Simulation summary

Ti₂NbWC₄ in P6₃/mmc, hexagonal by r²SCAN -> cell volume per atom 10.4 A^3/atom
ScSbSe₃ in R3m, rhombohedral by r²SCAN -> cell volume per atom 26.4 A^3/atom
BeGe2Si3As2 in P-4m2 by HSEsol -> cell volume per atom 19.7 A^3/atom
MgTiN2 in I-42d by r²SCAN -> cell volume per atom 12.5 A^3/atom
antiperovskite Sc₃InN by r²SCAN -> cell volume per atom 17.7 A^3/atom; vs expt.: volume 17.60 Å³/atom (diffraction)
tungsten dioxide in P-6m2, hexagonal by r2SCAN+rVV10 -> cell volume per atom 12.3 A^3/atom; vs expt.: WO2 (P21/c): volume 11.09 Å³/atom (diffraction)
Mg₃VSe₄ in Pm-3m, cubic by r2SCAN+rVV10 -> cell volume per atom 19.9 A^3/atom
CuGeAsSe in R3m, rhombohedral by r²SCAN -> cell volume per atom 21.8 A^3/atom
Mn₃CoB₄ in Imm2, orthorhombic by r²SCAN -> cell volume per atom 8.3 A^3/atom
Sn₂Te₃ in R-3m, rhombohedral by rev-vdW-DF2 -> cell volume per atom 31.7 A^3/atom
LaSbSiO6 in P21/c by HSE -> cell volume per atom 13.7 A^3/atom
huntite-type neodymium aluminum borate by r²SCAN -> cell volume per atom 9.2 A^3/atom
CsZnInAs₂ in P2₁/c, monoclinic by HSE06+D3 -> cell volume per atom 26.6 A^3/atom
WOF₂ in I4/mcm, tetragonal by r2SCAN+U -> cell volume per atom 14.9 A^3/atom
kyawthuite (bismuth antimonate) in C2/c, monoclinic by r2SCAN+rVV10 -> cell volume per atom 12.9 A^3/atom; vs expt.: volume 12.86 Å³/atom (293 K, diffraction)
Zn₃Si₂As₆H₄ in Fdd2, orthorhombic by r2SCANh -> cell volume per atom 18.4 A^3/atom
YHF₂ in Fm-3m, cubic by r²SCAN -> cell volume per atom 10.4 A^3/atom
B₂OS₂ in P-3m1, trigonal by rev-vdW-DF2 -> cell volume per atom 12.9 A^3/atom
MnRh2O4 in Fd-3m by r2SCAN+U -> cell volume per atom 11.5 A^3/atom
LiMn₃AsTe₃ in R3m, rhombohedral by r²SCAN -> cell volume per atom 28.8 A^3/atom
Cu₂HgSnTe₄ in I-4, tetragonal by r2SCAN+rVV10 -> cell volume per atom 29.7 A^3/atom
α-TeO2 in P41212 by r²SCAN -> cell volume per atom 15.1 A^3/atom; vs expt.: volume 14.70 Å³/atom (diffraction)
ZnSi₃P₂ in Cmc2₁, orthorhombic by HSEsol -> cell volume per atom 19.1 A^3/atom
SmNiB₃C in I-42m, tetragonal by r²SCAN -> cell volume per atom 9.9 A^3/atom
RbAuZn in P-3m1, trigonal by LDA -> cell volume per atom 29.1 A^3/atom
LaBN₂ in P2₁, monoclinic by r²SCAN -> cell volume per atom 13.2 A^3/atom; vs expt.: LaBN2 (P-1): volume 12.64 Å³/atom (diffraction)
Zr6N7 in R-3 by r²SCAN -> cell volume per atom 12.8 A^3/atom
CuGe₂SbTe₄ in R3m, rhombohedral by r²SCAN -> cell volume per atom 27.6 A^3/atom
SrC₃Br in P2₁/m, monoclinic by r²SCAN -> cell volume per atom 15.8 A^3/atom
LiMg₂InSb₄ in Pc, monoclinic by r2SCANh -> cell volume per atom 28.6 A^3/atom
Y₂SbO₄(AsO₄) in P2/c, monoclinic by r²SCAN -> cell volume per atom 12.2 A^3/atom
KBe₂AlO₄ in P-3m1, trigonal by r²SCAN -> cell volume per atom 9.0 A^3/atom